Crystal & Symmetry & Method & Remark & Result & expt. \\
\hline
Ba$_{2}$Rh$_{2}$Ir$_{3}$B$_{4}$ & No. 69 & r2SCAN meta-GGA & - & mean Bader charge on barium atoms 1.25 e; mean Bader charge on rhodium atoms -0.23 e; mean Bader charge on iridium atoms -0.65 e; mean Bader charge on boron atoms -0.03 e & - \\
Cu$_{2}$PtO$_{5}$ & No. 15 & r2SCAN meta-GGA & - & Cu spin moment magnitude (with SOC) 0.82 Bohr magnetons & - \\
CuCrTiS$_{4}$ & No. 62 & r2SCAN meta-GGA & - & shortest Cu–S distance 2.20 Å; shortest Cr–S distance 2.37 Å; shortest Ti–S distance 2.38 Å & - \\
Mg$_{2}$Pd$_{2}$Au$_{3}$ & No. 12 & r2SCAN meta-GGA & - & mean imaginary dielectric constant ε₂ due to interband transitions at wavelengths of 800 to 2500 nm 28 & - \\
Ce$_{2}$Ni$_{5}$C$_{3}$ & No. 127 & r2SCAN meta-GGA & - & shortest C–C distance 1.36 Å; shortest Ni–C distance 1.86 Å; shortest Ce–C distance 2.80 Å & - \\
HgCr2(P2O7)2 & P-1 & r2SCAN+U & - & electron effective mass along a direction 4° from [110] 0.84 m_e; electron effective mass along a direction 18° from [1$\bar{1}$$\bar{1}$] 2.0 m_e; electron effective mass along a direction 9° from [101] 2.9 m_e & - \\
Ti$_{6}$Ni$_{2}$N & No. 12 & r2SCAN meta-GGA & - & R(450 nm) 46 %; R(550 nm) 52 %; R(633 nm) 58 %; R(650 nm) 59 % & - \\
LaAuGa$_{4}$ & No. 11 & r2SCAN meta-GGA & - & hyperbolic bandwidth 0.00 eV; mean imaginary dielectric constant ε₂ due to interband transitions at wavelengths of 800 to 2500 nm 58 & - \\
C$_{26}$H$_{38}$CuN$_{4}$O$_{8}$ & No. 1 & r2SCAN+rVV10 & - & computed E$_{g}$^dir 2.45 eV & - \\
RbY(SeO$_{3}$)$_{2}$ & No. 62 & r2SCAN shifted to the HSE06 gap & - & n (E ∥ a, λ = 589 nm) 1.71; n (E ∥ b, λ = 589 nm) 1.82; c-axis refractive index at 589 nm 1.78 & - \\
Pr$_{2}$Co$_{2}$SiC & No. 71 & r2SCAN meta-GGA & 4f moments left out & d ln M/d ln V 6.17; inverse volume compressibility 99.6 GPa & - \\
NbF4 & I4/mmm & r2SCAN+rVV10 & - & G 38.7 GPa; elastic modulus 95.3 GPa; Poisson's coefficient ν 0.23; mass density 4.29 g/cm^3; inverse volume compressibility 36.7 GPa; universal anisotropy factor A$_{U}$ 9.0 & density 4.01 g/cm³ (tetragonal, 298 K) \\
Y$_{3}$Rh$_{9}$Ga$_{3}$Si$_{2}$ & No. 189 & r2SCAN meta-GGA & - & G 62.1 GPa; elastic modulus 166 GPa; Poisson's coefficient ν 0.34; mass density 9.07 g/cm^3; inverse volume compressibility 170 GPa; universal anisotropy factor A$_{U}$ 0.65 & - \\
CaRuF$_{5}$ & No. 14 & r2SCAN meta-GGA & - & VB1–VB2 splitting in the spin channel of the VBM 0.00 eV & - \\
ScNb$_{3}$C$_{4}$ & No. 65 & r2SCAN meta-GGA & - & mean Bader charge on scandium atoms 1.71 e; mean Bader charge on niobium atoms 1.88 e; mean Bader charge on carbon atoms -1.84 e & - \\
CsLi6TaO6 & R-3m & HSE06 hybrid DFT & - & computed band gap E$_{g}$ 5.99 eV & - \\
Er$_{2}$SiO$_{4}$S & No. 64 & r2SCAN meta-GGA & - & EFG V$_{zz}$ (Si) 1.42 ×10²¹ V/m²; EFG asymmetry parameter η at the Si site 0.24; EFG V$_{zz}$ (S) -2.08 ×10²¹ V/m²; EFG asymmetry parameter η at the S site 0.17; absolute value of the nuclear quadrupole coupling constant of sulfur 3.50 MHz; highest S NQR frequency 1.76 MHz & - \\
KCu3S2 & C2/m & HSE06 hybrid DFT & - & computed band gap E$_{g}$ 1.53 eV & band gap 1.46 eV (powder, UV-vis absorption) \\
MnZn6 & Fm-3m & r2SCAN meta-GGA & - & mean Mn spin moment together with the spin it induces in its surroundings 2.45 Bohr magnetons & - \\
Lu$_{3}$Ir$_{3}$Ga$_{8}$ & No. 71 & r2SCAN meta-GGA & - & mean Bader charge on lutetium atoms 1.67 e; mean Bader charge on iridium atoms -1.32 e; mean Bader charge on gallium atoms -0.13 e & - \\
Ta$_{2}$GaC MAX phase & No. 194 & r2SCAN meta-GGA & - & volume-normalized absorption cross section of a small nanosphere in water (400–700 nm) 12 μm²/μm³; volume-normalized absorption cross section of a small nanosphere in water (700–1350 nm) 5.6 μm²/μm³ & - \\
Zr6GeTe2 & P-62m & r2SCAN meta-GGA & - & mass density 7.42 g/cm^3 & - \\
Mg$_{3}$Ir$_{4}$Al$_{7}$ & No. 12 & r2SCAN meta-GGA & - & N(E$_{F}$) including spin-orbit coupling 0.31 per eV per atom; E$_{coh}$ with spin-orbit coupling 4.64 eV per atom & - \\
C$_{8}$H$_{20}$AuF$_{6}$N$_{4}$P & No. 12 & r2SCAN+rVV10 shifted to the HSE06 gap & - & photon energy at which the direct absorption coefficient reaches 1 μm⁻¹ 4.78 eV; computed excess of the optical onset over the energy gap 0.12 eV; photon energy at which the direct absorption coefficient reaches 10 μm⁻¹ 4.79 eV; direct-transition absorption coefficient α(589 nm) 0.00 per μm; ideal solar cell efficiency η (thickness L = 0.5 μm, direct absorption) 0.0 % & - \\
Li$_{3}$PS$_{4}$ & No. 31 & r2SCAN meta-GGA & - & bulk elastic modulus 34 GPa & - \\
La$_{2}$AgZn$_{4}$In$_{3}$ & No. 115 & r2SCAN meta-GGA & - & Bader volume averaged over La sites 24.7 Å^3; Bader volume averaged over Ag sites 23.3 Å^3; Bader volume averaged over Zn sites 18.9 Å^3; Bader volume averaged over In sites 25.2 Å^3 & - \\
La6Sn2Si & Amm2 & r2SCAN meta-GGA & - & net spin moment with SOC 0.96 μB per formula unit & - \\
Mg$_{2}$CrF$_{6}$ & No. 136 & r2SCAN+U & - & electron mass m* in the basal (ab) plane 3.6 m_e & - \\
MgFeIr$_{2}$ & No. 225 & r2SCAN meta-GGA & - & bulk elastic modulus 211 GPa & - \\
Sc$_{5}$Ni$_{4}$Si$_{6}$ & No. 71 & r2SCAN meta-GGA & - & Bader volume averaged over Sc sites 10.9 Å^3; Bader volume averaged over Ni sites 15.2 Å^3; Bader volume averaged over Si sites 18.8 Å^3 & - \\
Li$_{2}$SiTe$_{3}$ & No. 36 & r2SCAN+rVV10 & - & m$_{e}$* 0.57 m_e & - \\
Li$_{2}$CeBiS$_{4}$ & No. 10 & r2SCAN meta-GGA & - & mean Bader charge on lithium atoms 0.91 e; mean Bader charge on cerium atoms 1.86 e; mean Bader charge on bismuth atoms 1.37 e; mean Bader charge on sulfur atoms -1.26 e & - \\